| Formula | Space group | System | Functional | E_vac − E_CBM [eV] | experimental value |
|---|---|---|---|---|---|
| InAlO₃ | P6₃/mmc | (101̄0) facet, 8.5 Å thick | LDA | 4.80 | - |
| ordered Ga₀.₂₅Al₀.₇₅N | P3m1 | (112̄0) facet, 4.7 Å thick | PBEsol | 3.65 | - |
| WS2 | - | sheet | PBEsol | 3.76 | - |
| alpha-SnSe | - | nanosheet, 3L | r²SCAN | 3.55 | SnSe (orthorhombic (GeS-type, Pnma)): electron affinity = 4.03 eV ((100) face, photoemission plus optical absorption) |
| ordered In₀.₂Al₀.₈P | R3m | (112̄0) facet, 3.9 Å thick | PBEsol | 3.82 | - |
| PbBr2 | P63mc | sheet, 2 layers | rev-vdW-DF2 | 4.46 | - |
| KAgSiO₃ | C2/c | (001) facet, 5.0 Å thick | PBE0@PBE | 1.15 | - |
| LiOH | P4/nmm | sheet, 3 layers | PBE | 0.70 | - |